Calculated properties

Within DFT (r2SCAN), Ti2IrPdGa2 (P-6m2) is found to have a volume of 15.0 Å³ per atom. Within DFT (r2SCAN), Sn3Ca2Sr5N2 (Cmmm, No. 65) is found to have a volume of 27.8 Å³ per atom. AlCu4 (P2_13, No. 198) was studied in DFT (r2SCAN), where its volume equals 12.2 Å³ per atom. CdNi4Yb (F-43m, No. 216) was studied in DFT (r2SCAN), where its volume equals 13.9 Å³ per atom. Ga4CuLa5 (P4/mmm, No. 123) was studied in DFT (r2SCAN), where its volume equals 26.3 Å³ per atom. Within DFT (r2SCAN), Cs2N2O5 (Ima2, No. 46) is found to have a volume of 19.2 Å³ per atom. ReV (Pm-3m, No. 221) was studied in DFT (r2SCAN), where its volume equals 13.8 Å³ per atom. 12R-FeLiRb2F6 was studied in r2SCAN+U, where its volume equals 14.2 Å³ per atom. When it is measured, the volume is 14.37 Å³/atom (diffraction). Within DFT (r2SCAN), CoFe4Ti5 (P4/mmm, No. 123) is found to have a volume of 12.9 Å³ per atom. Sc4O (Pm-3m, No. 221) was studied in DFT (r2SCAN), where its volume equals 19.1 Å³ per atom. Mg2Cu4Zn3 (C2/m) was studied in DFT (r2SCAN), where its volume equals 13.8 Å³ per atom. Within DFT (r2SCAN), ZnCu2Sr (Pmmn, No. 59) is found to have a volume of 20.6 Å³ per atom.